{"formula": "PbFeBO4", "sg": "Pnma", "xc": "PBE+U", "lattice parameter a [Å]": 7.285, "lattice parameter b [Å]": 6.085, "unit-cell parameter c [Å]": 8.337, "observed": "a = 6.984, b = 5.974, c = 8.345 Å (diffraction, on the paper's own axes)"}
{"formula": "CdPb3Se2Te2", "sg": "R3m, rhombohedral", "case": "+0.75% shear deformation between [11-20] and [1-100]", "xc": "GGA-PBE", "computed electronic band gap [eV]": 0.61}
{"formula": "ordered Ge2.5Si0.5N4", "sg": "Pm, monoclinic", "case": "-3.6% (001) biaxial strain", "xc": "HSE", "computed electronic band gap [eV]": 4.22}
{"formula": "PdTeSe", "sg": "P3m1, trigonal", "case": "+1.5% (0001) biaxial strain", "xc": "rSCAN", "remark": "doubtful", "⟨v_F⟩ [10⁵ m/s]": 5.895}
{"formula": "AlB3N3Sb", "sg": "P3m1, trigonal", "xc": "PET-OMat-S (machine-learned potential)", "remark": "doubtful: it includes the strain energy of another functional's geometry", "formation energy [eV per atom]": -0.46}
{"formula": "La4P2Te3", "sg": "P-6m2, hexagonal", "xc": "GGA-PBEsol", "formation energy [eV per atom]": -0.94}
{"formula": "B2 TiCo", "sg": "Pm-3m", "case": "-2.25% uniaxial strain along [111]", "xc": "GGA-PBE", "remark": "doubtful", "D(E) averaged from about 0.2 eV below to about 0.2 eV above E_F [states/eV per atom]": 1.426, "⟨v_F⟩ [10⁵ m/s]": 3.096, "ΔE vs. the undeformed cell [meV/atom]": 3.491, "uniaxial stress (tension positive) [GPa]": -3.920}
{"formula": "ordered AlP0.5Sb0.5", "sg": "R3m, rhombohedral", "case": "-0.8% (11-20) biaxial strain", "xc": "PET-OMAD-S (machine-learned potential)", "V/N [Å3/atom]": 24.2}
{"formula": "ordered GaAs0.6Sb0.4", "sg": "R3m, rhombohedral", "xc": "r²SCAN", "remark": "doubtful: it includes the strain energy of another functional's geometry", "formation energy [eV per atom]": -0.32}
{"formula": "ordered Ge0.1Si0.9", "sg": "I-4, tetragonal", "case": "-0.8% (001) biaxial strain", "xc": "HSEsol", "computed electronic band gap [eV]": 0.99}
{"formula": "InAlO3", "sg": "P63/mmc, hexagonal", "xc": "HSEsol", "computed minimum direct energy gap [eV]": 4.000}
{"formula": "ordered MgS0.6Se0.4", "sg": "R3m, rhombohedral", "xc": "PET-MAD-S 1.6+D3(BJ) (machine-learned potential)", "formation energy [eV per atom]": -1.61}
{"formula": "RhPdCoFe", "sg": "Pmmm, orthorhombic", "case": "lattice fixed to that of FeCoPdNi", "xc": "DFT-LDA", "computed electronic band gap [eV]": 0.00}
{"formula": "TiMoN2", "sg": "P-6m2", "case": "P-6m2 order with 6% unlike pairs", "xc": "DFT-LDA", "computed electronic band gap [eV]": 0.00}
{"formula": "AlInAg2O4", "sg": "P-6m2, hexagonal", "xc": "GGA-PBE", "hole effective mass (harmonic mean over directions) [m_0]": 1.101}
{"formula": "B2 CoAl", "sg": "Pm-3m", "case": "+3% uniaxial strain along [111]", "xc": "SevenNet-0 (machine-learned potential)", "remark": "without LO-TO splitting", "highest phonon wavenumber at q = 0 (without LO–TO splitting) [1/cm]": 252}
{"formula": "Si7C", "sg": "P-43m, cubic", "case": "+1.6% (111) biaxial strain", "xc": "GGA-PBEsol", "V/N [Å3/atom]": 17.6}
{"formula": "Co3Nb3Ge2Si", "sg": "P-62m, hexagonal", "case": "-3% (10-10) biaxial strain", "xc": "GGA-PBE", "magnetic moment per atom [μB/atom]": 0.00}
{"formula": "MgZr2N3I", "sg": "P4/mmm", "xc": "GGA-PBEsol", "bulk elastic modulus [GPa]": 113}
{"formula": "MnTiPb2O6", "sg": "P4/mmm, tetragonal", "xc": "PBE+rVV10L", "remark": "doubtful: it includes the strain energy of another functional's geometry", "formation energy [eV per atom]": -1.91}
{"formula": "ordered Ga0.5Al0.5Sb", "sg": "P-4m2, tetragonal", "xc": "TPSS", "remark": "without LO-TO splitting", "highest phonon wavenumber at q = 0 (without LO–TO splitting) [1/cm]": 319}
{"formula": "CuLi2Sb", "sg": "Fm-3m, cubic", "xc": "PET-MAD-S 1.6 (machine-learned potential)", "lowest optical phonon frequency at Γ (imaginary shown as negative) [1/cm]": -51.55}
{"formula": "In3Te2S", "sg": "P-3m1", "case": "+1.5% biaxial strain in the (0001) plane", "xc": "GGA-PBE", "D(E) averaged from about 0.2 eV below to about 0.2 eV above E_F [states/eV per atom]": 0.466, "ΔE vs. the undeformed cell [meV/atom]": 2.343, "mean in-plane stress σ_∥ (positive = tensile) [GPa]": 0.853}
{"formula": "TiRuO3", "sg": "R3c", "case": "+2% uniaxial strain along [0001]", "xc": "r²SCAN", "V/N [Å3/atom]": 10.3}